- MnFeCoSi [F-43m]: DFT (r2SCAN) zero point swelling 0.58 % of volume, volume at 300 K 10.87 Å³/atom, density at 300 K 7.55 g/cm³, static bulk modulus 236 GPa, bulk modulus at 0 K 230 GPa, bulk modulus at 300 K 225 GPa
- Heusler Ru2MnGa: DFT (r2SCAN) zero point swelling 0.41 % of volume, volume at 300 K 13.35 Å³/atom, density at 300 K 10.17 g/cm³, static bulk modulus 223 GPa, bulk modulus at 0 K 219 GPa, bulk modulus at 300 K 214 GPa
- FeB-type MnB [Pnma]: DFT (r2SCAN) zero point swelling 0.90 % of volume, volume at 300 K 8.42 Å³/atom, density at 300 K 6.48 g/cm³, static bulk modulus 261 GPa, bulk modulus at 0 K 251 GPa, bulk modulus at 300 K 248 GPa; vs measured: volume = 8.58 Å³/atom (diffraction), density = 6.2 g/cm³ (288 K)
- TiAs [P6_3/mmc, no. 194]: DFT (r2SCAN) zero point swelling 0.49 % of volume, volume at 300 K 17.45 Å³/atom, density at 300 K 5.84 g/cm³, static bulk modulus 126 GPa, bulk modulus at 0 K 124 GPa, bulk modulus at 300 K 121 GPa